First-principles data

orthorhombic MgPbO2 [Amm2] by GGA-PBEsol → cell length a 3.074 angstrom, lattice constant b 3.063 angstrom, lattice parameter c 12.02 angstrom, volumetric mass density 7.735 g/cm^3, average distance from each atom to its closest neighbor 2.149 angstrom, minimum distance from O to its nearest neighbors 2.011 angstrom
monoclinic Ca2WMoO8 [C2] by PBE0@PBE → calculated electronic band gap 5.80 eV
BaSrIn4Sb4 [P-3m1] by PET-OMat-S (machine-learned potential) → E_f -0.48 eV/atom
orthorhombic FePt2Ni9 [Cmmm] by GGA-PBEsol → total magnetic moment per atom 0.81 Bohr magnetons per atom
monoclinic Pb5S4Se [C2/m], -1.5% equibiaxial strain in (001) by r²SCAN → maximum first-shell bond length around sulfur 3.043 angstrom, ε_zz (z normal to the (001) plane) 1.133 %
hexagonal La5In3 [P6_3/mcm] by PET-MAD-S 1.6 (machine-learned potential) → V/N 34.1 Å³/atom
L12-ordered AgAu3 by r²SCAN → lowest optical-branch frequency at the BZ center (negative for an imaginary mode) 82.51 cm⁻¹
tetragonal SnC3 [P-4m2], +0.8% uniaxial deformation along [001] by GGA-PBE → cell length a 2.976 angstrom, lattice parameter c 4.703 angstrom, volumetric mass density 6.169 g/cm^3, average distance from each atom to its closest neighbor 1.810 angstrom, minimum distance from Sn to its nearest neighbors 2.126 angstrom, maximum first-shell bond length around tin 2.126 angstrom
rhombohedral InB3N2As2 [R3m] by GGA-PBEsol → V/N 12.3 Å³/atom
tetragonal SrNi2As2 [I4/mmm] by RPBE → N(E) within ~0.2 eV of E_F 0.672 states/eV per atom
PbSe, nanosheet, biaxial strain ε_∥ = -1% by MACE-MPA-0 (machine-learned potential) → lowest optical-branch frequency at the BZ center (negative for an imaginary mode) 35.07 cm⁻¹
tetragonal Al3Sb2As [I-4m2] by GGA-PBE (remark: without LO-TO splitting) → highest phonon wavenumber at q = 0 (without LO–TO splitting) 341 cm⁻¹
cubic NbAu7 [Im-3m] by GGA-PBE → V/N 18.0 Å³/atom
monoclinic Mg3Zn5S4Se4 [Pm], uniaxially strained by +1.5% along [010], zero transverse strain by GGA-PBEsol → average distance from each atom to its closest neighbor 2.396 angstrom, minimum distance from Se to its nearest neighbors 2.432 angstrom, maximum first-shell bond length around selenium 2.565 angstrom
beta-Ni3Sb by revPBE → V/N 13.3 Å³/atom [experiment: Ni3Sb (Pmmn): volume 13.02 Å³/atom (diffraction)]
cubic Mg3NCl3 [Pm-3m] by PET-OMat-S (machine-learned potential) → lowest optical-branch frequency at the BZ center (negative for an imaginary mode) -162.6 cm⁻¹
Cd2MnO4 [Fmmm] by CHGNet 0.3.0 (machine-learned potential) → highest phonon frequency at q = 0 for the cell used in the calculation 680.5 cm⁻¹
trigonal BaSrReSnO6 [P3m1], lattice fixed to that of BaSrMnSnO6 by GGA-PBEsol → maximum local spin moment 1.379 μ_B
trigonal W2SSe2Te [P3m1], P3m1 chemical order, 17% hetero-pairs by LDA (remark: doubtful: it includes the strain energy of another functional's geometry) → E_f -0.55 eV/atom
trigonal Ti2W2AlC3 [P3m1], -1% uniaxial deformation along [0001] by r²SCAN → V/N 11.9 Å³/atom
tetragonal Li2SnPbI6 [P4/m] by GGA-PBE → calculated electronic band gap 1.15 eV
tetragonal HfGeO4 [P-4m2] by r2SCANh → calculated lowest direct band-gap energy E_dir 2.425 eV
WMoO4 [P-6m2] by PBE+D3(BJ) → E_f -1.90 eV/atom
tetragonal HfTiZr2O8 [I-42m], +2.25% equibiaxial strain in (001) by GGA-PBEsol → calculated electronic band gap 3.32 eV